First-principles data

ordered Ta0.5Nb0.5Ni2Al3 (space group I4/mmm)
functional: HSE06
heat of formation: -0.62 eV atom⁻¹

AuGa2AlAs4 (space group I-42m)
functional: PET-OMAD-S (machine-learned potential)
heat of formation: -0.13 eV atom⁻¹

AlB3P2As2 (space group Cmm2)
functional: r2SCAN-L
heat of formation: -0.13 eV atom⁻¹

BaPt (space group P63/mmc)
functional: r2SCAN+rVV10
heat of formation: -0.86 eV atom⁻¹

HfTi2S4Se2 (space group P-3m1)
functional: r2SCAN+D3(BJ)
heat of formation: -1.59 eV atom⁻¹

ordered CdGeAs0.5PSb0.5 (space group C2)
functional: optB86b-vdW
remark: doubtful: it includes the strain energy of another functional's geometry
heat of formation: 0.00 eV atom⁻¹

BaPbHf2O6 (space group Imm2)
functional: LDA
heat of formation: -3.27 eV atom⁻¹

RuPt4 (space group I4/m)
functional: r²SCAN
heat of formation: 0.01 eV atom⁻¹

Fe8Ga2AlZn (space group P-1)
functional: BEEF-vdW
remark: doubtful: it includes the strain energy of another functional's geometry
heat of formation: -0.13 eV atom⁻¹

D03 Mg3Y (space group Fm-3m)
functional: optB88-vdW
heat of formation: -0.09 eV atom⁻¹

RbBaSrO6Cl (space group R3m)
functional: rMS-RPBEl
remark: doubtful: it includes the strain energy of another functional's geometry
heat of formation: -0.88 eV atom⁻¹

TiSnO (space group P3m1)
functional: HSE06
remark: doubtful: it includes the strain energy of another functional's geometry
heat of formation: -1.49 eV atom⁻¹

In2S3 (space group C2/m)
functional: PET-OMat-S+D3(BJ) (machine-learned potential)
heat of formation: -0.66 eV atom⁻¹
experimental value: In2S3 (I41/amd): formation enthalpy = -356 kJ/mol

CaPbCl2I2 (space group P-1)
functional: r2SCAN+rVV10
heat of formation: -1.82 eV atom⁻¹

Ag4Pt2GaGe (space group P-6m2)
functional: r2SCAN+SOC
heat of formation: -0.12 eV atom⁻¹

Ag3PtCu2Al2 (space group Fmmm)
functional: PET-MAD-S 1.6 (machine-learned potential)
heat of formation: -0.18 eV atom⁻¹

Na2HgTe2 (space group P21/m)
functional: HSE06
heat of formation: -0.54 eV atom⁻¹

Ba3RhO6 (space group C2/m)
functional: optPBE-vdW
remark: not the ground state
heat of formation: -2.16 eV atom⁻¹

LuBiO4 (space group C2/c)
functional: LDA
remark: doubtful: it includes the strain energy of another functional's geometry
heat of formation: -2.37 eV atom⁻¹

Y3InS6 (space group R3)
functional: r2SCAN+rVV10+SOC
heat of formation: -2.04 eV atom⁻¹

CdZn5S4Te2 (space group P3m1)
functional: HSE06
heat of formation: -0.73 eV atom⁻¹

AgIn (space group P4/nmm)
functional: HSE06
remark: doubtful: it includes the strain energy of another functional's geometry
heat of formation: 0.03 eV atom⁻¹

ordered MgS0.25Se0.5Te0.25 (space group C2/m)
functional: HSE06
heat of formation: -1.30 eV atom⁻¹

LiBiCl6 (space group P312)
functional: HSE06
heat of formation: -0.82 eV atom⁻¹

Rh2B3 (space group P63/mmc)
functional: PET-OMat-S (machine-learned potential)
heat of formation: -0.16 eV atom⁻¹

Au2ZnGeSe4 (space group I-4)
functional: HSE06
heat of formation: -0.29 eV atom⁻¹

YPdAl2 (space group Cmcm)
functional: vdW-DF-cx
remark: doubtful: it includes the strain energy of another functional's geometry
heat of formation: -0.81 eV atom⁻¹

ZrPtSi (space group Pnma)
functional: PBEsol
heat of formation: -1.24 eV atom⁻¹

Ag5Cu (space group P4/mmm)
functional: optB88-vdW
heat of formation: 0.03 eV atom⁻¹

Ir4Bi4TeSe3 (space group R3)
functional: vdW-DF3-opt1
remark: doubtful: it includes the strain energy of another functional's geometry
heat of formation: -0.22 eV atom⁻¹

Cu3SbS4 (space group P-43m)
functional: SevenNet-0 (machine-learned potential)
heat of formation: -0.24 eV atom⁻¹
experimental value: Cu3SbS4 (I-42m): formation enthalpy = -248 kJ/mol (powder, 298 K, EMF)

Ba4LiZn3Ge4 (space group I-42m)
functional: BEEF-vdW
heat of formation: -0.50 eV atom⁻¹